Simulation summary

Mn2Pd3Al (#99), nonmagnetic calculation by LDA (remark: doubtful: it includes the strain energy of another functional's geometry) → energy relative to the ferromagnetic start 314.8 meV per Mn atom
CoAl2SeO8 (#65) by HSE06 → formation energy -1.71 eV/atom
TiTaGaC (#164), with the lattice vectors of HfTaGaC by PBEsol → reflectance at 589 nm 52.87 %, refractive index at 589 nm 3.727, extinction coefficient at 589 nm 3.048, refractive index at 193 nm 1.596, extinction coefficient at 193 nm 2.438
VO2 (#63), (001) biaxial strain, ε = +2.25% by r²SCAN (remark: doubtful: the cells may be in different spin or electronic states, so their differences needn't come from the stated change) → strain normal to the (001) plane -4.021 %
Ru4O5 (#63) by PBEsol → formation energy -0.33 eV/atom
MgZnHg4S2Se4 (#8) by r²SCAN → electron effective mass 0.06 m_e
BaSrScTiO6 (#216) by PBEsol → volume 13.0 Å³/atom
alpha-Al4SiC4, ε_[0001] = +2%, uniaxial by HSE06 → calculated band gap 1.90 eV [lab value: unstrained Al4SiC4 (hexagonal wurtzite-type Al4SiC4, P63mc): band gap 2.5 eV (phase modulated spectroscopic ellipsometry)]
Sc2MnTeO8 (#65), FM spin arrangement by TPSSh → calculated band gap 1.79 eV
Mo3Co2Cu3 (R32) by PBEsol → bulk modulus 214 GPa
Ru5Al6 (Immm) by r²SCAN → density of states within about 0.4 eV of the Fermi level 0.674 states/eV per atom
Si2CSn (#40) by MACE-MPA-0 (machine-learned potential) → volume 17.5 Å³/atom